First-principles data

Measurements on AlAs (F-43m) find a volume of 22.67 Å³/atom (diffraction).
Q: What does HSEsol+SOC give for B8 AlAs?
A: The mean atomic volume is 17.7 Å^3/atom.

Task: estimate the r2SCAN result for SiGe8C (space group R3m).
Answer: mean atomic volume 20.4 Å^3/atom

Q: What does PBEsol give for Sc3Zr3MnSb2 (space group P-62m) (at 1 GPa)?
A: The mean atomic volume is 20.9 Å^3/atom.

Q: What does PBEsol give for ScNiO3 (space group Pnma) (no spin)?
A: The mean atomic volume is 9.3 Å^3/atom.

Q: What does r2SCAN give for V2CrRuN4 (space group P3m1)?
A: The mean atomic volume is 8.7 Å^3/atom.

Q: What does r2SCAN give for K3TaSeTe3 (space group R3m)?
A: The mean atomic volume is 38.1 Å^3/atom.

Task: estimate the r2SCAN result for SrCu2GeO4 (space group P3221).
Answer: mean atomic volume 12.9 Å^3/atom

Task: estimate the PET-OMat-S (machine-learned potential) result for Al8PAs5Sb2 (space group R3m) (-0.5% biaxial strain in the (11-20) plane).
Answer: mean atomic volume 24.6 Å^3/atom

Q: What does PBEsol give for AlInTeS5 (space group P1)?
A: The mean atomic volume is 25.2 Å^3/atom.

Q: What does r2SCAN give for Ga4PAsBiSb (space group Pm)?
A: The mean atomic volume is 25.7 Å^3/atom.

Task: estimate the r2SCAN result for ZrWV2C4 (space group C2/m).
Answer: mean atomic volume 10.3 Å^3/atom

Task: estimate the PET-OMAD-S (machine-learned potential) result for Hf2Ti7C6 (space group P1).
Answer: mean atomic volume 12.5 Å^3/atom

Task: estimate the PET-MAD-S 1.6+D3(BJ) (machine-learned potential) result for NaHgPS4 (space group I-4).
Answer: mean atomic volume 26.2 Å^3/atom

Q: What does r2SCAN give for PbMn2Cl6 (space group P-31m) (-1% uniaxial strain along [0001])?
A: The mean atomic volume is 25.5 Å^3/atom.

Q: What does PBEsol+D3 give for InAlPBi (space group P3m1)?
A: The mean atomic volume is 28.4 Å^3/atom.

Q: What does r2SCAN give for TiW2Re4 (space group I4mm)?
A: The mean atomic volume is 15.2 Å^3/atom.

Task: estimate the LDA result for full-Heusler ZrCo2Ga (space group Fm-3m) (-2% biaxial strain in the (001) plane) (remark: doubtful).
Answer: mean atomic volume 13.0 Å^3/atom

Task: estimate the HSE06 result for CdZrF6 (space group P-31c).
Answer: mean atomic volume 17.3 Å^3/atom

Q: What does r2SCAN give for CaInSn (space group P63/mmc) (at 2 GPa)?
A: The mean atomic volume is 25.8 Å^3/atom.

Q: What does PET-OMat-S (machine-learned potential) give for TaPd2Cu (space group I4/mmm)?
A: The mean atomic volume is 14.9 Å^3/atom.

Task: estimate the PBEsol result for Sc4SbTe4 (space group C2/m).
Answer: mean atomic volume 26.6 Å^3/atom

Q: What does r2SCAN give for Al3SbAs2 (space group P-3m1) (P3m1 order with 33% unlike pairs)?
A: The mean atomic volume is 19.9 Å^3/atom.

Task: estimate the SOGGA result for NbVB6 (space group Cm).
Answer: mean atomic volume 8.2 Å^3/atom

In experiments on unstrained Ti (P63/mmc), the volume is 17.66 Å³/atom (diffraction).
Q: What does PET-OMat-S (machine-learned potential) give for Ti (space group P6/mmm) (+1% uniaxial strain along [0001])?
A: The mean atomic volume is 17.3 Å^3/atom.